Calculated properties

Compound; Symmetry; System; measured; Method; Remark; Result
Be1 Fe1 Ni1 Si1; F-43m, #216; -; -; DFT (PBEsol); -; electronic density of states near the Fermi level (within about 0.4 eV) 0.459 states/eV per atom
Li1 Na1 Nb1 O6 Ta1; R3, #146; periodic 2/2 multilayer; -; DFT (LDA); doubtful; average electron effective mass 1.12 mₑ
CuAu-ordered GaSb0.5As0.5; P-4m2, #115; periodic 1/1 multilayer; -; DFT (PBE); doubtful: the k-mesh, or the interpolation on it, may be too coarse; bulk modulus K 51 GPa
ordered Cd0.5Mg0.5Te; I-42d, #122; -; -; HSE06@PBE; -; calculated VBM–CBM gap 2.34 eV
Al1 Ga2 In1 Sb4; Pc, #7; periodic 2/2 multilayer; -; DFT (PBEsol); -; average volume per atom 30.1 Å³/atom
Cr3Si-type Nb3Pt; -; -; volume = 17.13 Å³/atom (diffraction); DFT (PBEsol); -; average volume per atom 16.9 Å³/atom
tungsten(IV) selenide; -; two-dimensional (2D) nanosheet, bilayer, 180° twist, Se above a hollow site; -; DFT (LDA); -; CBM depth below vacuum 3.88 eV
In1 Sb1 Te3; -; two-dimensional (2D) nanosheet; -; PBEsol+D3(BJ); doubtful; CBM depth below vacuum 4.60 eV
MnP-type palladium monosilicide; -; -; -; optB88-vdW; -; electronic density of states near the Fermi level (within about 0.4 eV) 0.273 states/eV per atom
CoCl2; -; sheet, two layers, turned 180°, Cl over a deeper Cl; -; DFT (r2SCAN); -; magnetic moment per atom 1.00 μB per atom
Al2 Bi1 Sb1 Ti4; Pmmm, #47; periodic 1/1 multilayer; -; DFT (PBE); -; "mass per unit volume 6.491 g cm⁻³; average nearest-neighbour interatomic distance 2.851 angstrom; unit-cell parameter a 3.972 angstrom; length of lattice vector b 4.474 angstrom; length of lattice vector c 8.294 angstrom; average distance from Bi to its 12 nearest neighbors 2.998 angstrom"
SnPbCSi; Pm; 4 + 4 superlattice; -; DFT (r2SCAN); -; "mass per unit volume 6.695 g cm⁻³; average nearest-neighbour interatomic distance 2.379 angstrom; unit-cell parameter a 5.713 angstrom; length of lattice vector b 3.964 angstrom; length of lattice vector c 16.03 angstrom; lattice angle β of the conventional cell 90.00 deg"
InGaSeTe; -; sheet, two layers, turned 180°, Se over Te; -; MACE-MPA-0+D3(BJ) (machine-learned potential); -; adhesion energy between the two layers 0.209 J/m²
Ge1 Hf2 O8 Si1; Cmmm, #65; periodic 1/1 multilayer; -; DFT (PBEsol); -; formation energy per atom -2.86 eV/atom
Cu2 Mg1 Sn1; P63/mmc, #194; -; -; MACE-MPA-0 (machine-learned potential); -; elastic stiffness c44 13.65 GPa
titanium monosulphide; Cmcm, #63; -; -; LAK; doubtful: the average over energy may be far from the value at the Fermi level itself, and can even change the other way; electronic density of states near the Fermi level (within about 0.4 eV) 0.529 states/eV per atom
moly disulfide; -; two-dimensional (2D) nanosheet, two monolayers in the same orientation, sulfur above sulfur; -; optB86b-vdW; -; CBM depth below vacuum 4.31 eV
ScTaO4; Cmmm; -; -; DFT (PBE); -; average volume per atom 12.1 Å³/atom
C15 YNi2; -; -; a = 7.12 Å (diffraction); DFT (PBEsol); -; "mass per unit volume 7.763 g cm⁻³; average nearest-neighbour interatomic distance 2.643 angstrom; unit-cell parameter a 7.068 angstrom; average distance from Ni to its 6 nearest neighbors 2.499 angstrom"
ordered Zr0.5Ti0.5N; P-6m2, #187; periodic 1/1 multilayer; -; DFT (LDA); -; electronic density of states near the Fermi level (within about 0.4 eV) 0.312 states/eV per atom
Mo1 N2 Ta1; P-6m2, #187; -; -; DFT (PBEsol); -; formation energy per atom -0.90 eV/atom
calcium dichloride; -; two-dimensional (2D) nanosheet, bilayer, parallel stacking, Cl above subsurface Cl; -; HSE06@PBE; -; calculated min. direct gap 7.296 eV
CoPdPtNi2; Pm; 1 + 1 superlattice; -; EAM (force field); -; "VRH shear modulus G 57.19 GPa; Hill Young's modulus E_H 155.9 GPa; Voigt-Reuss-Hill Poisson ratio ν_VRH 0.363; aggregate compressional wave velocity V_P 4.589 km/s; S-wave velocity of the polycrystalline material 2.126 km/s; Debye temperature from elastic constants 306.9 K"
niobium(IV) sulfide; -; two-dimensional (2D) nanosheet, bilayer, parallel stacking, S over Nb; -; DFT (LDA); -; E_vac − E_F 6.32 eV
Hf1 N1 Zr1; Cmmm, #65; periodic 1/1 multilayer; -; DFT (PBE); doubtful: it includes the strain energy of another functional's geometry; formation energy per atom -1.36 eV/atom
Si3Sn; P3m1; -; -; GFN1-xTB (tight binding); -; average volume per atom 24.1 Å³/atom
NiSn; P63/mmc; -; -; optB88-vdW; -; electronic density of states near the Fermi level (within about 0.4 eV) 0.513 states/eV per atom
molybdic anhydride; Pm-3m, #221; -; -; revPBE; doubtful; electronic density of states near the Fermi level (within about 0.4 eV) 0.226 states/eV per atom
CdBr2; -; sheet, two layers, parallel, Br over Cd; -; HSEsol; -; calculated min. direct gap 4.205 eV
Ni1 Pd1 Pt1 Si4 Ti1; Pm, #6; periodic 1/1 multilayer; -; WC; doubtful: the average over energy may be far from the value at the Fermi level itself, and can even change the other way; electronic density of states near the Fermi level (within about 0.4 eV) 0.541 states/eV per atom
C1 Hf1 N1 Zr1; P-6m2, #187; periodic 4/4 multilayer; -; DFT (PBE); -; electronic density of states near the Fermi level (within about 0.4 eV) 0.247 states/eV per atom
SnPbSeTe; P21/m; 2 + 2 superlattice; -; DFT (PBEsol); -; "mass per unit volume 7.453 g cm⁻³; average nearest-neighbour interatomic distance 3.031 angstrom; unit-cell parameter a 8.738 angstrom; length of lattice vector b 4.372 angstrom; length of lattice vector c 12.42 angstrom; lattice angle β of the conventional cell 90.07 deg"